Computed values

CrRu$_{2}$Pb (space group R$\bar{3}$m) / DFT (r2SCAN) / density of states within about 0.4 eV of the Fermi energy 0.412 states/eV per atom / Γ-point frequency of the computational cell's topmost phonon branch 228.1 cm^-1 / maximum spin magnetic moment on a single atom 2.797 Bohr magnetons
TaB2 (space group P63/mmc) / DFT-PBEsol / density of states within about 0.4 eV of the Fermi energy 0.107 states/eV per atom / Hill shear modulus 243.4 GPa / VRH Young's modulus 573.5 GPa / second-order elastic constant C$_{11}$ 582.6 GPa / second-order elastic constant C$_{12}$ 131.6 GPa / second-order elastic constant C$_{13}$ 146.5 GPa [expt.: TaB2 (P6/mmm): shear modulus = 228 GPa (powder), Young's modulus = 551 GPa]
Sr2Mg2CdAgSn4 (space group C222) / DFT (r2SCAN) / density of states within about 0.4 eV of the Fermi energy 0.232 states/eV per atom / Hill shear modulus 24.11 GPa / VRH Young's modulus 61.69 GPa / Γ-point frequency of the computational cell's topmost phonon branch 231.9 cm^-1 / energy of mixing ΔE$_{mix}$ (reference states: SrMgAgSn$_{2}$ and SrMgCdSn$_{2}$, both in space group I$\bar{4}$m2) -8.220 meV per atom / isotropic Poisson ratio (VRH) 0.279
Ca$_{2}$PdAuP$_{2}$ (space group Amm2) / DFT (LDA) (remark: doubtful) / density of states within about 0.4 eV of the Fermi energy 0.297 states/eV per atom
B2 ScRu (space group Pm$\bar{3}$m) / DFT (r2SCAN) / density of states within about 0.4 eV of the Fermi energy 0.835 states/eV per atom
Ta$_{2}$AlGaB$_{2}$ (space group Pm) / hybrid DFT (HSE06) / density of states within about 0.4 eV of the Fermi energy 0.268 states/eV per atom / Γ-point frequency of the computational cell's topmost phonon branch 850.0 cm^-1 / energy of mixing ΔE$_{mix}$ (reference states: TaAlB and TaGaB, both in space group Cmcm) -3.447 meV per atom
V$_{4}$FeW$_{3}$ (space group Im$\bar{3}$m) / DFT-PBEsol / density of states within about 0.4 eV of the Fermi energy 0.653 states/eV per atom / Hill shear modulus 112.6 GPa / VRH Young's modulus 295.2 GPa / Γ-point frequency of the computational cell's topmost phonon branch 326.4 cm^-1 / isotropic Poisson ratio (VRH) 0.311 / isotropic aggregate V$_{P}$ 5.746 km s⁻¹
ZrTiCoPd (space group P4mm) / DFT (r2SCAN) / density of states within about 0.4 eV of the Fermi energy 0.832 states/eV per atom
L10 MnPd (space group P4/mmm) / LDA (VWN) / density of states within about 0.4 eV of the Fermi energy 0.502 states/eV per atom / maximum spin magnetic moment on a single atom 3.724 Bohr magnetons [expt.: MnPd (CuAuI type, P4/mmm): ordered moment = 4.4 μB (for Mn, 298 K, neutron diffraction)]
Hf4Nb4Ni3Pd (space group I4mm) / DFT (r2SCAN) / density of states within about 0.4 eV of the Fermi energy 0.775 states/eV per atom / energy of mixing ΔE$_{mix}$ (reference states: HfNbPd and HfNbNi, both in space group P4/nmm) 10.43 meV per atom
rock-salt TiC (space group Fm-3m) / MS-B86bl / density of states within about 0.4 eV of the Fermi energy 0.147 states/eV per atom
Ga$_{7}$P$_{3}$N$_{2}$Sb$_{2}$ (space group R3m) / DFT (r2SCAN) / density of states within about 0.4 eV of the Fermi energy 0.081 states/eV per atom
Zr$_{3}$TiV$_{2}$C$_{6}$ (space group P3m1) / r2SCAN+SOC / density of states within about 0.4 eV of the Fermi energy 0.324 states/eV per atom
YTi$_{3}$Al$_{8}$ (space group R3m) / DFT (LDA) / density of states within about 0.4 eV of the Fermi energy 0.514 states/eV per atom
HfZrTiN3 (space group P-6m2) / DFT (r2SCAN) / density of states within about 0.4 eV of the Fermi energy 0.276 states/eV per atom
TaWMo$_{2}$Si$_{8}$ (space group Pmmm) / DFT (r2SCAN) / density of states within about 0.4 eV of the Fermi energy 0.202 states/eV per atom
Mn2C (space group I4/mcm) / hybrid DFT (HSE06) (remark: doubtful: it relaxed to a cell whose proportions differ from the given one's by over 8%) / density of states within about 0.4 eV of the Fermi energy 0.442 states/eV per atom / spin polarization near E$_{F}$ -17.48 % / Γ-point frequency of the computational cell's topmost phonon branch 510.9 cm^-1 / maximum spin magnetic moment on a single atom 3.590 Bohr magnetons
CoTiNi$_{2}$N (space group P4/mmm), in the unit cell of CoPtNi$_{2}$N / DFT (r2SCAN) (remark: doubtful) / density of states within about 0.4 eV of the Fermi energy 0.889 states/eV per atom / spin polarization near E$_{F}$ -58.28 % / maximum spin magnetic moment on a single atom 1.385 Bohr magnetons
VW$_{3}$Se$_{7}$Te (space group P3m1) / r2SCAN+SOC / density of states within about 0.4 eV of the Fermi energy 0.169 states/eV per atom / maximum spin magnetic moment on a single atom 1.086 Bohr magnetons / maximum absolute local orbital moment 0.006 Bohr magnetons
TiTa$_{4}$Mo (space group P$\bar{1}$) / hybrid DFT (HSE06) / density of states within about 0.4 eV of the Fermi energy 0.924 states/eV per atom
WTiSe$_{3}$Te (space group P3m1), (0001) in-plane biaxial strain of -3% / rev-vdW-DF2 / density of states within about 0.4 eV of the Fermi energy 0.435 states/eV per atom / strain energy per atom 19.77 meV per atom / average in-plane normal stress (+ tensile, − compressive) -4.621 GPa
Cd$_{5}$AuAg$_{2}$ (space group Immm) / r2SCAN+SOC / density of states within about 0.4 eV of the Fermi energy 0.245 states/eV per atom
Nb$_{3}$ZrS$_{5}$Te$_{3}$ (space group P3m1) / DFT (LDA) / density of states within about 0.4 eV of the Fermi energy 0.603 states/eV per atom
Pt$_{5}$Cu (space group Amm2) / DFT-PBEsol / density of states within about 0.4 eV of the Fermi energy 1.376 states/eV per atom / Γ-point frequency of the computational cell's topmost phonon branch 199.3 cm^-1
RuSn$_{2}$ (space group I4/mcm) / DFT (LDA) / density of states within about 0.4 eV of the Fermi energy 0.694 states/eV per atom
Ti4Bi2Sb5As (space group Amm2), +1.2% biaxial strain in the (010) plane / MS0 / density of states within about 0.4 eV of the Fermi energy 0.434 states/eV per atom
CrCu$_{3}$ (space group Pm$\bar{3}$m) / hybrid DFT (HSE06) / density of states within about 0.4 eV of the Fermi energy 0.225 states/eV per atom / maximum spin magnetic moment on a single atom 3.991 Bohr magnetons
Hf2InN2 (space group P2/m) / HSE06+D3(BJ) / density of states within about 0.4 eV of the Fermi energy 0.229 states/eV per atom / Γ-point frequency of the computational cell's topmost phonon branch 666.6 cm^-1
NbPdGa (space group Fmm2) / hybrid DFT (HSE06) / density of states within about 0.4 eV of the Fermi energy 0.314 states/eV per atom
Ta$_{2}$Pd$_{5}$RuSi$_{4}$ (space group I4/mmm) / HISS / density of states within about 0.4 eV of the Fermi energy 0.441 states/eV per atom
Zr8Si3Ge (space group P422) / DFT (LDA) / density of states within about 0.4 eV of the Fermi energy 0.603 states/eV per atom
CoCu$_{5}$ (space group P2/m) / DFT-PBEsol / density of states within about 0.4 eV of the Fermi energy 0.812 states/eV per atom / spin polarization near E$_{F}$ -57.44 % / Γ-point frequency of the computational cell's topmost phonon branch 277.4 cm^-1 / maximum spin magnetic moment on a single atom 1.249 Bohr magnetons